Calculations on strontium peroxide (space group I4/mmm, no. 139) with SevenNet-0 (machine-learned potential) yield a volume of 14.5 Å³ per atom. Measurements on it find a volume of 13.76 Å³/atom (diffraction).
With PBEsol, we obtain for a 2D sheet of CdPSe3 (ε_biax = +2% in plane) (remark: without LO-TO splitting) a top optical phonon of 463 cm⁻¹.
With HSE06, we obtain for cubic perovskite ScLaO3 (space group Pm-3m, no. 221) a calculated smallest direct gap of 4.197 eV. Measurements on ScLaO3 (Pnma) find a band gap of 6.0 eV (onset of optical conductivity).
With LDA, we obtain for tin (space group Fm-3m, no. 225) (+1.2% [111] uniaxial strain) a calculated band gap of 0.00 eV. In experiments on unstrained Sn (α (gray tin)), the band gap is 0.0 eV.
With PET-MAD-S 1.6 (machine-learned potential), we obtain for PbCd2S2Se (space group P3m1, no. 156) a volume of 29.6 Å³ per atom.
With SevenNet-0 (machine-learned potential), we obtain for Ti3CrMo2N6 (space group P-6) (+1.5% biaxial strain in the (0001) plane) a volume of 10.8 Å³ per atom.
Calculations on WTi2SnS8 (space group C2/m, no. 12) with PET-MAD-S 1.6 (machine-learned potential) yield a lowest optical phonon at the zone centre (negative if imaginary) of 56.06 cm⁻¹.
With MACE-MPA-0 (machine-learned potential), we obtain for Hf5Si4N (space group R-3m, no. 166) (remark: without LO-TO splitting) a top optical phonon of 391 cm⁻¹.
Calculations on Pb3C2Ge (space group P3m1, no. 156) (pressure: 6 GPa) with PBEsol yield a volume of 20.3 Å³ per atom.
Calculations on stishovite (silica) (space group P4_2/mnm, no. 136) with PBEsol yield an elastic constant C33 of 716.2 GPa, an elastic constant C44 of 241.5 GPa, a Poisson's ratio (Hill average) of 0.210, a longitudinal speed of sound in a polycrystal of 11.68 km/s, a transverse speed of sound in a polycrystal of 7.073 km/s and an elastic Debye temperature of 1170 K. As measured, it has a C33 of 776 GPa (stishovite (rutile structure), 298 K), a C44 of 252 GPa (stishovite (rutile structure), 298 K), a Poisson's ratio of 0.217 (single crystal, Hill average of measured single-crystal constants), a longitudinal speed of sound of 11.78 km/s (polycrystal, ultrasonic), a transverse speed of sound of 7.36 km/s (stishovite, 298 K, isotropic average from elastic moduli) and a Debye temperature of 1217 K (stishovite, from elastic constants, from room-temperature mean sound velocity).
Calculations on TaSbO5 (space group Pm, no. 6) with AM05 yield a mean electron mass of 0.48 electron masses.
With PBEsol, we obtain for PbSnSSe (space group Pmm2) (+3.6% shear strain between [100] and [010]) (remark: doubtful) an energy relative to the unstrained cell of 1.385 meV/atom and a shear stress of 0.522 GPa.
With LDA, we obtain for GaB2N2As (space group P3m1, no. 156) (pressure: 2.5 GPa) a volume of 10.0 Å³ per atom.
With LDA, we obtain for h-boron nitride (space group P6_3/mmc, no. 194) (+1% [0001] uniaxial strain) a mean electron mass of 0.52 electron masses.
With PBE, we obtain for GaAl5As6 (space group Cm, no. 8) (+1% [100] uniaxial strain) a volume of 23.8 Å³ per atom.
Calculations on Hf2Ti2C3N (space group R3m) (at 12 GPa) with PBEsol yield a density of states within about 0.2 eV of the Fermi level of 0.180 states/eV per atom.